{"formula": "SnZnSSe", "case": "Zn-site Cd in a sheet, 1 in every 9 substituted", "xc": "DFT (r2SCAN)", "unit-cell parameter a [Å]": 3.888, "vertical distance between the top and bottom atoms [Å]": 5.524, "mean distance between the dopant and its 3 nearest neighbours [Å]": 2.463, "areal strain based on area per atom [%]": 0.558}
{"formula": "(100) PbSnO3 surface", "sg": "No. 12", "case": "18.8 Å thick layer", "xc": "revTPSS", "theoretical bandgap energy [eV]": 2.2, "expt.": "bulk PbSnO3 (Fd-3m): band gap = 2.8 eV (powder, UV-vis diffuse reflectance)"}
{"formula": "ordered Ba0.5Sr0.5YF5", "sg": "No. 12", "xc": "DFT (PBEsol)", "formation enthalpy [eV per atom]": -4.0}
{"formula": "SrIrSiGe2", "sg": "Fmm2", "xc": "DFT (r2SCAN)", "unit-cell parameter a [Å]": 6.279, "b lattice parameter [Å]": 6.296, "cell parameter along the c axis [Å]": 9.924, "mass density [g cm⁻³]": 7.673, "average nearest-neighbor distance [Å]": 2.574, "mean nearest-neighbour distance of Ge [Å]": 2.486}
{"formula": "VWSn", "sg": "No. 139", "case": "vanadium-site Ti, 1 in every 10 substituted", "xc": "hybrid DFT (HSE06)", "density of states N(E) averaged over approximately EF ± 0.4 eV [states/eV per atom]": 0.545}
{"formula": "YAgSnPbS4", "sg": "No. 10", "xc": "MACE-MPA-0 (machine-learned potential)", "Voigt–Reuss–Hill shear modulus [GPa]": 20.83, "Hill-averaged Young's modulus [GPa]": 55.97, "maximum zone-centre phonon frequency ω_max of the modelled cell [1/cm]": 260.3, "isotropic Poisson ratio (VRH)": 0.343, "polycrystalline longitudinal elastic wave velocity vl [km s⁻¹]": 3.930, "polycrystalline shear wave velocity [km s⁻¹]": 1.921}
{"formula": "WMoGe4", "sg": "Cmmm", "xc": "hybrid DFT (HSE06)", "density of states N(E) averaged over approximately EF ± 0.4 eV [states/eV per atom]": 0.129}
{"formula": "(11-20) Y4N3 surface", "sg": "No. 166", "case": "5.2 Å thick layer", "xc": "hybrid DFT (HSE06)", "density of states N(E) averaged over approximately EF ± 0.2 eV [states/eV per atom]": 0.518}